First-principles data

crystal, space group, case, theory, remark, result, experiment
MgCdCu2O4, "P4mm, tetragonal", -, r2SCAN, doubtful, lattice constant c 6.998 Å, -
RuAl2, "I4/mmm, tetragonal", -1% uniaxial strain parallel to [100], PBE, -, lattice constant c 8.500 Å; density 6.132 g/cm³; mean distance to the nearest neighbour 2.603 Å; shortest distance from Ru to its first shell of neighbours 2.603 Å; longest distance from Ru to its first shell of neighbours 3.163 Å; mean transverse strain 0.285 %, unstrained RuAl2 (Fddd): density = 6.206 g/cm³ (X-ray)
K3NaS2O8, "P-3m1, trigonal", -1.2% (10-10) biaxial strain, PBEsol, -, lattice constant c 7.206 Å; density 2.765 g/cm³; mean distance to the nearest neighbour 1.796 Å; shortest distance from Na to its first shell of neighbours 2.330 Å; longest distance from Na to its first shell of neighbours 2.374 Å; strain normal to the (10-10) plane 0.756 %, "unstrained K3NaS2O8 (glaserite (aphthitalite), P-3m1): density = 2.7 g/cm³; unstrained K3NaS2O8 (glaserite, P-3m1): a = 5.65, c = 7.29 Å"
Ti2CO2, "I-4m2, tetragonal", +1% uniaxial strain parallel to [100], PBEsol, -, lattice constant c 11.73 Å; density 3.684 g/cm³; mean distance to the nearest neighbour 1.875 Å; shortest distance from C to its first shell of neighbours 2.034 Å; longest distance from C to its first shell of neighbours 2.037 Å; mean transverse strain -0.576 %, -
Mn4AuZn3, P4/mmm, +0.5% uniaxial strain along [100], PBE, -, lattice constant c 12.15 Å; density 8.756 g/cm³; mean distance to the nearest neighbour 2.646 Å; shortest distance from Mn to its first shell of neighbours 2.619 Å; longest distance from Mn to its first shell of neighbours 3.356 Å; mean transverse strain -0.231 %, -
Li2MnCoAs2, "P-4m2, tetragonal", -1.6% uniaxial strain parallel to [100], PBE, doubtful, lattice constant c 6.285 Å; density 5.146 g/cm³; mean distance to the nearest neighbour 2.494 Å; shortest distance from Li to its first shell of neighbours 2.687 Å; longest distance from Li to its first shell of neighbours 2.850 Å; mean transverse strain 0.414 %, -
bismuth scandium oxide (BiScO3), "P3m1, trigonal", -, PBEsol, doubtful, lattice constant c 5.967 Å, -
Mn6SnGe, "P4/mmm, tetragonal", +0.5% uniaxial strain parallel to [100], PBE, not the ground state, lattice constant c 3.567 Å; density 8.146 g/cm³; mean distance to the nearest neighbour 2.595 Å; shortest distance from Sn to its first shell of neighbours 2.694 Å; longest distance from Sn to its first shell of neighbours 2.734 Å; mean transverse strain -0.164 %, -
MnCo6Pt, "P4/mmm, tetragonal", +1.5% (100) biaxial strain, PBEsol, -, lattice constant c 7.164 Å; density 11.16 g/cm³; mean distance to the nearest neighbour 2.469 Å; shortest distance from Co to its first shell of neighbours 2.452 Å; longest distance from Co to its first shell of neighbours 2.584 Å; strain normal to the (100) plane -1.256 %, -
PtSb, P63/mmc, at 7.5 GPa, LDA, doubtful, lattice constant c 5.374 Å, "PtSb (NiAs type, P63/mmc) at ambient pressure: a = 4.13, c = 5.482 Å"
Cu3Fe2Ni5, P4/mmm, -, PBE, doubtful, lattice constant c 13.32 Å, -
In2Ga2SeTe3, "Fmm2, orthorhombic", +4.5% uniaxial strain parallel to [010], PBE, doubtful, lattice constant c 11.94 Å, -
Sr2HfRuO6, "P4/mmm, tetragonal", -0.8% (100) biaxial strain, PBE, -, lattice constant c 4.024 Å; density 6.955 g/cm³; mean distance to the nearest neighbour 2.166 Å; shortest distance from Sr to its first shell of neighbours 2.838 Å; longest distance from Sr to its first shell of neighbours 2.879 Å; strain normal to the (100) plane 0.610 %, -
manganese monoxide (MnO), "R-3m, rhombohedral", +1% uniaxial strain parallel to [11-20], PBEsol, -, lattice constant c 7.259 Å; density 5.648 g/cm³; mean distance to the nearest neighbour 2.173 Å; shortest distance from Mn to its first shell of neighbours 2.173 Å; longest distance from Mn to its first shell of neighbours 2.194 Å; mean transverse strain -0.366 %, "unstrained MnO (manganosite, Fm-3m): density = 5.36 g/cm³ (specific gravity of mineral); unstrained MnO (rhombohedrally distorted rock salt, R-3m): a = 3.149, c = 7.591 Å (powder, neutron total scattering)"
HfZr2WF12, "R-3m, rhombohedral", -0.75% uniaxial strain parallel to [1-100], LDA, -, lattice constant c 24.02 Å; density 4.878 g/cm³; mean distance to the nearest neighbour 2.016 Å; shortest distance from W to its first shell of neighbours 2.015 Å; longest distance from W to its first shell of neighbours 2.018 Å; mean transverse strain 0.421 %, -
HfNbN2, "P4/mmm, tetragonal", +1% uniaxial strain parallel to [100], PBEsol, -, lattice constant c 4.437 Å; density 11.36 g/cm³; mean distance to the nearest neighbour 2.218 Å; shortest distance from Hf to its first shell of neighbours 2.218 Å; longest distance from Hf to its first shell of neighbours 2.221 Å; mean transverse strain -0.350 %, -
In2PAs, "P-4m2, tetragonal", +2% uniaxial strain parallel to [100], PBE, -, lattice constant c 5.995 Å; density 4.964 g/cm³; mean distance to the nearest neighbour 2.615 Å; shortest distance from P to its first shell of neighbours 2.596 Å; longest distance from P to its first shell of neighbours 2.611 Å; mean transverse strain -0.549 %, -
lonsdaleite germanium, -, +1.2% (10-10) biaxial strain, PBEsol, -, lattice constant c 6.675 Å; density 5.183 g/cm³; mean distance to the nearest neighbour 2.459 Å; shortest distance from Ge to its first shell of neighbours 2.459 Å; longest distance from Ge to its first shell of neighbours 2.492 Å; strain normal to the (10-10) plane -0.504 %, "Ge (P63/mmc): a = 3.986, c = 6.577 Å (nanostructure, synchrotron X-ray diffraction); unstrained Ge (Fd-3m): density = 5.323 g/cm³ (at STP)"
AlInGa2Sb4, "Pm, monoclinic", +1.6% (001) biaxial strain, PBE, "doubtful: the k-mesh, or the interpolation on it, may be too coarse", lattice constant c 8.876 Å; density 4.934 g/cm³; mean distance to the nearest neighbour 2.728 Å; shortest distance from In to its first shell of neighbours 2.856 Å; longest distance from In to its first shell of neighbours 2.867 Å; strain normal to the (001) plane -1.010 %, -
CoNiSi4, P4/mmm, -1.5% uniaxial strain along [100], PBE, -, lattice constant c 5.421 Å; density 4.925 g/cm³; mean distance to the nearest neighbour 2.316 Å; shortest distance from Si to its first shell of neighbours 2.308 Å; longest distance from Si to its first shell of neighbours 2.780 Å; mean transverse strain 0.479 %, -
WSe3, P4/ncc, -, PBE, doubtful, lattice constant c 13.48 Å, -
BaAu5, P6/mmm, +1.5% uniaxial strain along [1-100], r2SCAN, doubtful, lattice constant c 4.538 Å, "unstrained BaAu5 (CaZn5 type, P6/mmm): a = 5.69, c = 4.54 Å"
Al3FeCo2Ni2, "I4mm, tetragonal", +0.8% uniaxial strain parallel to [100], PBEsol, -, lattice constant c 11.11 Å; density 6.735 g/cm³; mean distance to the nearest neighbour 2.436 Å; shortest distance from Co to its first shell of neighbours 2.415 Å; longest distance from Co to its first shell of neighbours 2.874 Å; mean transverse strain -0.207 %, -
Fe, I4/mmm, -1.6% uniaxial strain along [100], PBE, -, lattice constant c 3.701 Å; density 8.717 g/cm³; mean distance to the nearest neighbour 2.379 Å; shortest distance from Fe to its first shell of neighbours 2.379 Å; longest distance from Fe to its first shell of neighbours 2.510 Å; mean transverse strain 0.281 %, unstrained Fe (Im-3m): density = 7.86 g/cm³ (pure)
In2Al3P2As3, R3m, -1.5% biaxial strain in the (11-20) plane, PBEsol, -, lattice constant c 49.12 Å; density 4.238 g/cm³; mean distance to the nearest neighbour 2.418 Å; shortest distance from Al to its first shell of neighbours 2.337 Å; longest distance from Al to its first shell of neighbours 2.472 Å; strain normal to the (11-20) plane 1.090 %, -
MgAg6, "I4/mmm, tetragonal", +0.5% uniaxial strain parallel to [100], PBEsol, -, lattice constant c 27.50 Å; density 9.424 g/cm³; mean distance to the nearest neighbour 2.853 Å; shortest distance from Mg to its first shell of neighbours 2.858 Å; longest distance from Mg to its first shell of neighbours 2.941 Å; mean transverse strain -0.209 %, -
Ag4VO4, "I-4, tetragonal", -0.5% (100) biaxial strain, PBEsol, -, lattice constant c 4.221 Å; density 7.059 g/cm³; mean distance to the nearest neighbour 1.953 Å; shortest distance from Ag to its first shell of neighbours 2.227 Å; longest distance from Ag to its first shell of neighbours 2.391 Å; strain normal to the (100) plane 0.633 %, -
PbSi3C3Sn, "P3m1, trigonal", +1.5% uniaxial strain parallel to [11-20], rev-vdW-DF2, "doubtful: the cells may differ in a second way, such as a distortion that only some of them made, so their differences needn't come from the stated change", lattice constant c 28.38 Å; density 5.924 g/cm³; mean transverse strain -0.564 %, -
BO2N, "Pmm2, orthorhombic", -, PBEsol, doubtful, lattice constant c 5.769 Å, -
La2Pt3Pd3, "P-4m2, tetragonal", -1% (100) biaxial strain, LDA, -, lattice constant c 8.150 Å; density 14.02 g/cm³; mean distance to the nearest neighbour 2.888 Å; shortest distance from Pt to its first shell of neighbours 2.887 Å; longest distance from Pt to its first shell of neighbours 2.931 Å; strain normal to the (100) plane 1.220 %, -
NaLiNi2O4, C2/m, -, PBE, doubtful, lattice constant c 5.377 Å, -
TaTiRu2, "P4/mmm, tetragonal", -1.5% (100) biaxial strain, PBEsol, -, lattice constant c 6.160 Å; density 12.24 g/cm³; mean distance to the nearest neighbour 2.653 Å; shortest distance from Ti to its first shell of neighbours 2.639 Å; longest distance from Ti to its first shell of neighbours 2.639 Å; strain normal to the (100) plane 1.997 %, -